Computed values

According to DFT-PBEsol, c-boron arsenide has a polycrystalline longitudinal elastic wave velocity v$_{l}$ of 7.730 km/s, an isotropic aggregate V$_{S}$ of 4.953 km/s and an elastic-constant Debye temperature T$_{D}$ of 677.7 K. When it is measured, the Debye temperature is 800 K (zincblende).
At the HSEsol level, the beta-silicon nitride (0001) surface [P6$_{3}$/m, no. 176] (slab thickness = 4.4 Å) shows a valence band maximum below the vacuum level of 6.7 eV.
At the DFT-PBE level, NbVC$_{2}$ [C2/m, no. 12] shows a cell volume per atom of 10 A^3/atom.
According to HSEsol, the (11-20) surface of MnTe [P63/mmc] (8.3 Å film) (remark: not the ground state) has a total magnetic moment per atom of 2.4 μ_B/atom.
According to DFT (LDA), a neutral H interstitial defect (H$_{i}$) in NbTaY$_{2}$O$_{8}$ [C2, no. 5] (24-atom cell, μ$_{i}$ = μ$_{i}$(pure element)) (remark: doubtful: it includes the strain energy of another functional's geometry) has an E$_{f}$ of 1.2 eV.
According to HSEsol, the (11-20) surface of SrCdF4 [R-3m] (7.9 Å film) has a calculated electronic band gap of 6.0 eV.
At the DFT-PBE level, Co3Ni3Sb2 [P4mm] (remark: doubtful: it includes the strain energy of another functional's geometry) shows a heat of formation of 0.0 eV atom⁻¹.
According to DFT-PBE, the zinc-blende mercury selenide (110) surface [F$\bar{4}$3m, no. 216] (slab thickness = 6.6 Å) has a conduction band minimum below the vacuum level of 4.7 eV.
At the PBEsol+D3(BJ) level, the B20 BeAu (001) surface (slab thickness = 11.6 Å) shows a vacuum work function of 4.3 eV.
At the MACE-MPA-0 (machine-learned potential) level, a neutral Ti-on-Ta antisite defect (Ti$_{Ta}$) in Al$_{3}$Co$_{3}$TaTi [P$\bar{4}$m2, no. 115] (32-atom cell, μ$_{i}$ = μ$_{i}$(pure element)) shows an E$_{f}$ of -0.7 eV.
According to PET-OMAD-S (machine-learned potential), the (110) surface of ZrTiO4 [C2/m] (3.7 Å film) has a surface energy per unit area of 0.7 J m-2.
According to DFT-PBE, the hexagonal close-packed strontium (10$\bar{1}$0) surface (slab thickness = 7.2 Å) (remark: doubtful: it includes the strain energy of another functional's geometry) has a surface energy per unit area of 0.4 J m-2.
At the DFT-PBE level, Si$_{5}$GeN$_{8}$ [R$\bar{3}$m, no. 166] shows a maximum phonon frequency at Γ (simulation cell) of 908.0 cm^-1 and a ΔE$_{mix}$ vs. Fd$\bar{3}$m Ge$_{3}$N$_{4}$ and Fd$\bar{3}$m Si$_{3}$N$_{4}$ of 38.64 meV/atom.
According to SevenNet-l3i5 (machine-learned potential), the Al$_{2}$GaSrAs (11$\bar{2}$0) surface [P3m1, no. 156] (slab thickness = 8.5 Å) has a surface energy per unit area of 0.5 J m-2.
At the DFT-HSE06 level, an isolated sheet of SnZrS$_{4}$ [P2/m, no. 10] (4L) shows a calculated electronic band gap of 0.8 eV.
According to PBE+D3(BJ), GaTe (gallium telluride) [R3m, no. 160] has a cell volume per atom of 30 A^3/atom. In experiments on GaTe (C2/m), the volume is 29.94 Å³/atom (diffraction).
According to DFT-HSE06, Hf substituting for Nb in KNbO3 [Pm] (under +2.25% of biaxial strain in the (001) plane, 1 in 6) has a calculated width of the largest electronic gap close to E$_{F}$ of 3.255 eV and a calculated gap between the highest occupied and lowest unoccupied levels of 0.000 eV.
At the DFT-HSE06 level, the (11-20) surface of CdHg2Se3 [P3m1] (6.5 Å film) shows a conduction band minimum below the vacuum level of 4.2 eV.
At the DFT-r2SCAN level, a (11$\bar{2}$0) slab of LiFeO$_{2}$ (lithium iron(III) oxide) [R$\bar{3}$m, no. 166] (slab thickness = 5.6 Å) (remark: doubtful: it includes the strain energy of another functional's geometry) shows a surface energy per unit area of 1.4 J m-2.
At the r2SCAN0 level, Hg$_{3}$CdSe$_{2}$Te$_{2}$ [Cmm2, no. 35] shows a calculated electronic band gap of 0.6 eV.
At the DFT-HSE06 level, Sn2Pb2SSe2Te [Pmmm] (remark: doubtful: it includes the strain energy of another functional's geometry) shows a ΔE$_{mix}$ vs. Pmmm Pb$_{4}$SSe$_{2}$Te and Pmmm Sn$_{4}$SSe$_{2}$Te of 6.249 meV/atom.
According to DFT-PBEsol, the (11-20) surface of CdZn2SeTe2 [P3m1] (4.3 Å film) has a conduction band minimum below the vacuum level of 3.3 eV.
At the HSE06@PBE level, the YNaAsBr (11$\bar{2}$0) surface [R3m, no. 160] (slab thickness = 12.4 Å) shows a valence band maximum below the vacuum level of 4.6 eV.
At the r2SCAN+D4 level, a neutral Se-on-Te antisite defect (Se$_{Te}$) (site 2 of 8) in a sheet of Bi$_{5}$SbSeTe$_{8}$ (30-atom supercell) shows a calculated width of the largest electronic gap close to E$_{F}$ of 0.966 eV and a calculated gap between the highest occupied and lowest unoccupied levels of 0.966 eV.